When B2GeIr2 (#139) is calculated with DFT-LDA, the D(E) averaged from about 0.2 eV below to about 0.2 eV above E_F is 0.367 states/eV per atom.
When CoPdPt2Si4 (#6) is calculated with DFT (r2SCAN), the mean atomic volume is 14.1 Å³/atom.
We ran DFT (PBEsol) on Si3Ti2W (#38) and found that its E_f is -0.44 eV/atom.
When NiRu2 (#63) is calculated with MACE-MPA-0 (machine-learned potential), the bulk modulus B_0 is 273 GPa.
When S4SnW (#160) is calculated with r²SCAN+rVV10, the bulk modulus B_0 is 47 GPa.
We ran DFT (r2SCAN) on alpha-Ti (#194) and found that its mean atomic volume is 17.3 Å³/atom. In the lab, Ti (P63/mmc) shows a volume of 17.66 Å³/atom (diffraction).
We ran hybrid DFT (HSE06) on BiO3Sr (#14) (-1.5% biaxial strain parallel to (010)) and found that its calculated energy gap is 1.20 eV.
We ran LAK on CGaTaZr (#164) and found that its calculated energy gap is 0.00 eV.
When CdO (#186) is calculated with DFT (PBEsol), the lattice parameter a is 3.606 Å, the c-axis lattice parameter is 11.59 Å, the theoretical density is 6.533 g cm⁻³, the average nearest-neighbor distance ⟨d_NN⟩ is 2.195 Å, the shortest bond length from Cd to its first coordination sphere is 2.194 Å and the maximum first-shell Cd–neighbour separation r_max is 2.208 Å. When CdO (rock-salt, Fm-3m) is measured, the density is 8.15 g/cm³.
When KS2Se2SiY (#4) is calculated with hybrid DFT (HSE06), the calculated energy gap is 3.48 eV.
When SnGe3Se3Te (Amm2) is calculated with vdW-DF-C09, the electron effective mass m* is 0.24 m₀.
We ran r²SCAN+rVV10 on Se6SnTi2 (#12) and found that its average distance from the Sn site to its 6 nearest neighbors is 2.688 Å.
We ran DFT (r2SCAN) on Cd3STe2 (Imm2) and found that its mean atomic volume is 31.7 Å³/atom.
We ran DFT (PBEsol) on AgS (C2/c) and found that its elastic Debye temperature θ_D is 192.3 K.
We ran PET-OMat-S (machine-learned potential) on Al4NiPtRu2 (#99) and found that its mean atomic volume is 13.5 Å³/atom.
When BrClO2Rb6 (#65) is calculated with DFT (r2SCAN), the bulk modulus B_0 is 19 GPa.